Calculated properties

[DFT-LDA] Cd3Zn3SeOTe4 [No. 8] (remark: doubtful: it includes the strain energy of another functional's geometry): heat of formation = -0.41 eV/atom
[r2SCAN meta-GGA] rutile-type WO2, +0.5% biaxial strain in the (100) plane: unit-cell parameter c = 2.686 Å, volumetric mass density = 10.83 g/cm^3, mean nearest-neighbour distance = 1.967 Å, shortest W–X distance (X in the first shell) = 1.967 Å, distance from W to its farthest first-shell neighbor = 2.047 Å, out-of-plane strain ε⊥ for the (100) orientation = -0.560 %; vs experiment: unstrained WO2 (MoO2 type, monoclinic, P21/c): density = 10.82 g/cm³ (X-ray)
[N12] ScYTa2O8 [No. 3]: theoretical direct band gap = 4.162 eV
[HISS] RuB2 [No. 59], -0.5% biaxial strain in the (100) plane (remark: without LO-TO splitting): ω_max(Γ) = 880 1/cm
[r2SCAN+rVV10] Ta2VMnCo2 [C2/m] (remark: doubtful): heat of formation = -0.19 eV/atom
[r2SCAN meta-GGA] W2IrRh [No. 65] (remark: doubtful): mean Fermi speed = 7.046 10⁵ m/s
[HSE06 hybrid DFT] Rb2MgSiSe4 [No. 121]: theoretical band gap = 3.75 eV
[DFT-LDA] Ag5Li [No. 47] (remark: without LO-TO splitting): ω_max(Γ) = 355 1/cm
[HISS] Nb2PtAl3 [No. 65]: lowest optical-branch frequency at the BZ center (negative for an imaginary mode) = 67.91 1/cm
[r2SCAN meta-GGA] fluorite-type CoSi2 [No. 225], -3% uniaxial strain along [111]: cell volume per atom = 12.3 Å3/atom; vs experiment: unstrained CoSi2 (Fm-3m): volume = 12.87 Å³/atom (diffraction)
[GGA-PBEsol] rocksalt GaTe, +6.75% shear strain between [001] and [110]: electronic DOS in a window of about ±0.2 eV centered on the Fermi energy = 0.403 states/eV per atom, mean Fermi speed = 11.08 10⁵ m/s, shear stress = 1.515 GPa
[GGA-PBEsol] Y2CoCuC [P4/mmm], on the lattice of Y2CoPdC: magnetic moment per atom = 0.00 μ_B/atom
[rMS-RPBEl] Ti3Mo [Immm]: electronic DOS in a window of about ±0.2 eV centered on the Fermi energy = 1.236 states/eV per atom, mean Fermi speed = 2.738 10⁵ m/s
[WC] infinite-layer CaCuO2, +1.5% uniaxial strain along [110], other dimensions held: electronic DOS in a window of about ±0.2 eV centered on the Fermi energy = 0.181 states/eV per atom, mean Fermi speed = 6.567 10⁵ m/s
[r2SCAN meta-GGA] CsSnTeS2 [No. 1]: cell volume per atom = 37.2 Å3/atom
[GGA-PBEsol] CdHg2Zn2Te5 [I-4m2]: heat of formation = -0.28 eV/atom
[r2SCAN+D3(BJ)] Cu8Ge [No. 139]: cell volume per atom = 11.6 Å3/atom
[DD-r2SCANH] TaBiO5 [No. 15]: theoretical direct band gap = 3.766 eV
[r2SCAN meta-GGA] CaHgAsCl [No. 166] (remark: doubtful: it includes the strain energy of another functional's geometry): heat of formation = -1.27 eV/atom
[PBEsol+D3(BJ)] Cu2ZnSiS4 [No. 31], +1.5% uniaxial strain along [001]: theoretical direct band gap = 1.296 eV; vs experiment: unstrained Cu2ZnSiS4 (wurtz-stannite, Pmn21): smallest direct gap = 3.32 eV (300 K)
[GGA-PBEsol] TiNbMoCu5 [No. 123]: bulk elastic modulus = 180 GPa
[r2SCAN meta-GGA] Sn5SiC6 [Cm]: bulk elastic modulus = 125 GPa
[r2SCAN meta-GGA] Rb2TlInTe2 [No. 6]: mean high-frequency relative permittivity = 6.256, zero-frequency electronic refractive index (directional average) = 2.501
[MACE-MPA-0 (machine-learned potential)] In3Sn2 [No. 164]: Hill-averaged shear modulus GH = 7.98 GPa, Young's modulus E in the Hill approximation = 22.11 GPa, C11 = 38.34 GPa, C12 = 27.75 GPa, C13 = 27.86 GPa, C33 = 45.47 GPa